How well do first-principles methods describe antiperovskite Sr3SnO?

### Density
| source | value | notes |
|---|---|---|
| PBE | 4.752 g/cm³ | calculated |
| HSE06 | 4.84 g/cm³ | calculated |
| r2SCAN+rVV10 | 4.91 g/cm³ | calculated |
| r2SCAN | 4.842 g/cm³ | calculated |
| HSEsol | 5.01 g/cm³ | calculated |
| PBEsol | 4.979 g/cm³ | calculated |
| measured | 4.78 g/cm³ | perovskite type |

### Lattice constant a
| source | value | notes |
|---|---|---|
| PBE | 5.179 Å | calculated |
| PBEsol | 5.092 Å | calculated |
| r2SCAN | 5.147 Å | calculated |
| measured | 5.137 Å | 300 K, synchrotron powder XRD |
| measured | 5.138 Å | cubic antiperovskite, X-ray diffraction |
| measured | 5.139 Å | cubic antiperovskite, single crystal, literature diffraction value |
| measured | 5.12 Å | perovskite type, X-ray diffraction |